Calculated properties

KNi₂F₈ (space group P-1)
functional: r2SCAN+rVV10
volume: 13.1 Å³/atom

HfNiSi (space group Pnma)
functional: DFT (r2SCAN)
volume: 14.4 Å³/atom

M'-YTaO4 (space group P2/c)
functional: DFT (PBE)
volume: 12.6 Å³/atom
expt.: volume 12.22 Å³/atom (diffraction)

Be₂GaPTe₂ (space group P3m1)
functional: DFT (r2SCAN)
volume: 21.8 Å³/atom

CuRhO(AsO₄) (space group C2/c)
functional: DFT (r2SCAN)
volume: 11.4 Å³/atom

beta-MgMoO₄ (space group C2/m)
functional: DFT (r2SCAN)
volume: 13.4 Å³/atom
expt.: volume 13.23 Å³/atom (293 K, diffraction)

Cr₂SiB₂ (space group Cmmm)
functional: DFT (r2SCAN)
volume: 8.8 Å³/atom

HfFe5 (space group F-43m)
functional: DFT (PBE)
volume: 13.1 Å³/atom

Ag2Te (space group P-3m1)
functional: DFT (PBE)
volume: 61.7 Å³/atom
expt.: Ag2Te (P21/c): volume 22.58 Å³/atom (295 K, diffraction)

CsSnF₃ (space group P2₁3)
functional: DFT (PBE)
volume: 28.4 Å³/atom
expt.: CsSnF3 (P21/c): volume 22.72 Å³/atom (296 K, diffraction)

PbBiO4 (space group P312)
functional: DFT (r2SCAN)
volume: 15.4 Å³/atom

Nb₂CS MAX phase
functional: r2SCAN+rVV10
volume: 13.7 Å³/atom

KHg₂ (space group Imma)
functional: DFT (r2SCAN)
volume: 31.7 Å³/atom
expt.: volume 30.55 Å³/atom (diffraction)

TlF (space group P63/mmc)
functional: r2SCAN+rVV10
volume: 25.0 Å³/atom
expt.: TlF (Pma2): volume 21.63 Å³/atom (diffraction)

CdSi₄P₄Cl₂ (space group P6₃mc)
functional: r2SCAN+rVV10
volume: 21.5 Å³/atom

ScFe₂Co (space group R-3m)
functional: DFT (PBE)
volume: 13.7 Å³/atom

Rb₃CuAu₂S₃ (space group P2₁/m)
functional: r2SCAN+rVV10
volume: 30.7 Å³/atom

LiPbO(OH) (space group Pc)
functional: r2SCAN+rVV10
volume: 13.9 Å³/atom

Ag2TeS3 (space group Cc)
functional: r2SCAN+rVV10
volume: 23.0 Å³/atom
expt.: volume 22.90 Å³/atom (diffraction)

KAu3Zn2 (space group P6/mmm)
functional: DFT (r2SCAN)
volume: 20.6 Å³/atom

Cs5AgTe2Se (space group Cccm)
functional: DFT (r2SCAN)
volume: 52.6 Å³/atom

LuMoO₄Cl (space group P-1)
functional: DFT (r2SCAN)
volume: 16.7 Å³/atom

KBrF₂ (space group R-3m)
functional: DFT (PBE)
volume: 25.5 Å³/atom

TlLaTe2 (space group R3m)
functional: DFT (r2SCAN)
volume: 38.9 Å³/atom

YPd₂Al₃ (space group P6/mmm)
functional: DFT (PBE)
volume: 17.8 Å³/atom

Li₆PdI₈ (space group Fm-3m)
functional: DFT (r2SCAN)
volume: 28.6 Å³/atom

Ca₂TeSe (space group P6₃/mmc)
functional: DFT (r2SCAN)
volume: 29.3 Å³/atom

SrGaGeH (space group P3m1)
functional: r2SCANh
volume: 19.1 Å³/atom

KNi₂TeSe (space group I4mm)
functional: DFT (r2SCAN)
volume: 22.1 Å³/atom

YIrPtSi (space group Cmcm)
functional: DFT (r2SCAN)
volume: 18.1 Å³/atom

CuFeF₆ (space group Pn-3)
functional: r2SCAN+U
volume: 12.5 Å³/atom

Tl₂TcCl₆ (space group Fm-3m)
functional: r2SCAN+rVV10
volume: 25.5 Å³/atom